formula  space group  system  functional  remark  result  experimental value
intermetallic CoPt₂Al₄  R3̄m, No. 166  under biaxial strain of +2.4% in the (0001) plane  r²SCAN  -  a-axis lattice constant 4.269 angstrom; cell parameter along the c axis 19.99 angstrom; density 8.793 g/cm3; mean NN distance 2.526 angstrom; shortest Co–neighbor distance in the first coordination shell 2.526 angstrom; maximum distance from Co to its first-shell neighbors 2.947 angstrom  -
two-layer pseudowollastonite (CaSiO₃)  -  uniaxial strain ε = +2.4% along [001]  r²SCAN  -  a-axis lattice constant 11.75 angstrom; b-axis lattice constant 6.775 angstrom; cell parameter along the c axis 10.77 angstrom; density 2.904 g/cm3; mean NN distance 1.746 angstrom; shortest Ca–neighbor distance in the first coordination shell 2.269 angstrom  unstrained CaSiO3 (pseudowollastonite, C2/c): density 2.9 g/cm³
silver indium antimonide (AgInSb)  Ima2, No. 46  -  GGA-PBEsol  doubtful: the k-mesh, or the interpolation on it, may be too coarse  a-axis lattice constant 5.830 angstrom; b-axis lattice constant 6.841 angstrom; cell parameter along the c axis 6.851 angstrom  -
InAsO₄  Cmcm, No. 63  -  HSE06  -  a-axis lattice constant 5.574 angstrom; b-axis lattice constant 8.291 angstrom; cell parameter along the c axis 6.882 angstrom; density 5.299 g/cm3; mean NN distance 1.746 angstrom  -
MgZn₅S₄Te₂  P3m1, No. 156  -  r²SCAN  -  a-axis lattice constant 4.002 angstrom; cell parameter along the c axis 19.93 angstrom; density 4.414 g/cm3; mean NN distance 2.410 angstrom  -
Sn₃S₂Se₄  Cm, No. 8  under biaxial strain of +0.5% in the (001) plane  r2SCAN+D3(BJ)  -  a-axis lattice constant 13.99 angstrom; b-axis lattice constant 3.791 angstrom; cell parameter along the c axis 8.942 angstrom; density 5.349 g/cm3; mean NN distance 2.640 angstrom; shortest S–neighbor distance in the first coordination shell 2.579 angstrom  -
intermetallic YPtAuAg  I4̄m2, No. 119  uniaxial strain ε = +0.5% along [001]  r²SCAN  -  a-axis lattice constant 4.212 angstrom; cell parameter along the c axis 8.459 angstrom; density 13.03 g/cm3; mean NN distance 2.978 angstrom; shortest Ag–neighbor distance in the first coordination shell 2.978 angstrom; maximum distance from Ag to its first-shell neighbors 2.984 angstrom  -
orthorhombic NiGe  Pnma  -  r²SCAN  -  a-axis lattice constant 5.320 angstrom; b-axis lattice constant 3.440 angstrom; cell parameter along the c axis 5.809 angstrom; density 8.204 g/cm3; mean NN distance 2.324 angstrom; minimum distance from Ni to any other atom 2.324 angstrom  a = 5.381, b = 3.428, c = 5.811 Å (diffraction, on the paper's own axes)